Simulation summary

According to PBEsol, TeMoO6 (space group P4/mbm, #127) (at a pressure of 20 GPa) (remark: doubtful) has a hole eff. mass (directional harmonic avg.) of 1.887 mₑ.
At the PBE level, YScGa2N4 (space group Cm, #8) (at a pressure of 3 GPa) shows an effective mass of electrons of 0.19 mₑ.
According to PBE, LaAu2Si2 (space group I4/mmm, #139) has a (ρλ)_c of 15.43 10⁻¹⁶ Ω m².
According to PBE, LiBiO3 (space group R-3c, #167) (using the LiNbO3 cell parameters) has a computed direct gap E_g,dir of 1.191 eV. In the lab, unstrained LiBiO3 (Pccn) shows a band gap of 1.63 eV.
According to PBE, Cs2CdPbBr6 (space group Fm-3m, #225) (biaxially strained by -2% in the (001) plane) has an effective mass of electrons of 0.26 mₑ.
According to PBEsol, perovskite-type GdRh3B has a cell volume per atom of 14.4 Å3/atom. Experimentally, it has a volume of 14.64 Å³/atom (diffraction).
According to PBE, Ta3RuCo2Si3 (space group Pmma, #51) has a maximum spin magnetic moment on a single atom of 0.510 μ_B.
According to HSEsol, MgLa2TiO6 (space group R-3) has a computed direct gap E_g,dir of 4.985 eV.
At the PBE level, SnZnTe2 (space group I4/mcm) shows a cell volume per atom of 28.7 Å3/atom.
According to PBE, ZrGeSiO6 (space group P2, #3) has an effective mass of electrons of 0.91 mₑ.
According to revPBE, delta-TaN has a ⟨v_F⟩ of 9.872 10⁵ m/s.
At the r2SCAN level, LiI (space group Fm-3m) shows a cell volume per atom of 27.4 Å3/atom. Experiment gives LiI (Fm-3m) a volume of 27.00 Å³/atom (diffraction).